AgAlS₂ (P3m1), +1.5% biaxial strain in the (0001) plane; HSE06; calculated minimum direct band gap: 3.013 eV; vs expt.: unstrained AgAlS2 (I-42d): band gap = 3.13 eV (single crystal, room-temperature gap)
MgVGe (P4/nmm), at 2 GPa; HSEsol; calculated band-gap energy: 0.00 eV
ZrTiBr₈ (P2); r²SCAN+D3(BJ); E_form: -1.69 eV per atom
ZrTi₃C₄ (I4/mmm); GAM; volume per atom: 10.8 Å3/atom